Computed values

Calculations on PtNi₂In (No. 119) with r2SCAN yield an a of 3.839 Å, a unit-cell edge length c of 7.591 Å, a density of 12.68 g/cm³ and an average nearest-neighbor distance ⟨dNN⟩ of 2.699 Å.
With r2SCAN, we obtain for CuBSeS (P-4) an a of 5.141 Å, a unit-cell edge length c of 9.347 Å, a density of 4.985 g/cm³ and an average nearest-neighbor distance ⟨dNN⟩ of 2.080 Å.
Calculations on Cd3Hg2S4Se (I-4m2) with HSE06 yield an a of 4.211 Å, a unit-cell edge length c of 29.80 Å, a density of 5.943 g/cm³ and an average nearest-neighbor distance ⟨dNN⟩ of 2.570 Å.
In the lab, SrCuTeF (P4/nmm) shows a = 4.247, c = 9.2 Å (diffraction cell quoted from ICSD entry 183708). With PBEsol, we obtain for SrCuTeF (P4/nmm) an a of 4.202 Å, a unit-cell edge length c of 9.053 Å, a density of 6.186 g/cm³ and an average nearest-neighbor distance ⟨dNN⟩ of 2.563 Å.